DFT results

Task: estimate the DFT (PBEsol) result for Na2HgO2 (I4/mmm) (-1.5% biaxial strain in the (001) plane).
Answer: volume 15.1 Å3/atom
Measurements on unstrained Na2HgO2 (I4/mmm) find a volume of 15.58 Å³/atom (diffraction).

Task: estimate the DFT (PBEsol) result for CuNbPtRu (P4mm).
Answer: stiffness matrix element C13 165.2 GPa, stiffness matrix element C33 431.4 GPa, stiffness matrix element C44 88.49 GPa, unscreened plasma energy averaged over polarisation directions 3.015 eV, Drude plasma frequency for light polarized in the basal plane 2.890 eV and Drude plasma energy ħω_p along the c axis 3.251 eV